DFT (r2SCAN) predicts that monoclinic Hf2Ni2Sn [Pm, no. 6] has a mean atomic volume of 17.8 A^3/atom.
DFT (r2SCAN) predicts that monoclinic Li5BiO4 [P21/m, no. 11] has a formation energy per atom of -1.79 eV/atom.
r²SCAN+U predicts that orthorhombic LiFeRuO4 [Imma, no. 74] has a formation energy per atom of -1.61 eV/atom.
DFT (r2SCAN) gives hexagonal TaRhSn [P63/mmc, no. 194] a formation energy per atom of -0.29 eV/atom.
G0W0@r²SCAN gives tetragonal SrHfO3 a G0W0-corrected r2SCAN minimum direct band gap of 6.45 eV and a lowest direct bandgap relative to the fundamental bandgap (one-shot GW from r2SCAN) of 0.08 eV. Measurements on SrHfO3 (Pnma) find a band gap of 6.1 eV (film, spectroscopic ellipsometry).
HSEsol predicts that Be5Ga4B6S20 [I-4] has a calculated electronic band gap of 3.57 eV.
DFT (r2SCAN) gives ScMnCo2Si2 [Pmn21] a frozen-geometry energy gain of ferromagnetic over antiparallel order of 25.1 meV per magnetic atom, a change in the magnetic energy difference (antiparallel minus parallel) per 1% volume increase of 0.17 meV per magnetic atom, a (V_↑↑ − V_↑↓)/V_↑↓ of 0.05 % and a ratio of local moment magnitudes in the ferromagnetic state to those in the antiferromagnetic state of 0.92.
vdW-DF3-opt2 predicts that rhombohedral GeSbAsTe [R3m, no. 160] has a mean atomic volume of 27.0 A^3/atom.
DFT (PBE) predicts that Na2ZnTe2 [Ibam] has a density of 4.09 g/cc, an E_hull (compound itself excluded from the hull) of 13 meV/atom and an E_coh per atom of 2.36 eV/atom.
DFT (r2SCAN) predicts that ZrTiB4 [Cmmm] has a calculated electronic band gap of 0.00 eV.
DFT (r2SCAN) gives monoclinic Tl2CdF4 [C2/m, no. 12] a mean atomic volume of 19.3 A^3/atom.
DFT (r2SCAN) predicts that inverse perovskite LiBaF3 has a magnetization M of 0.00 μB per atom.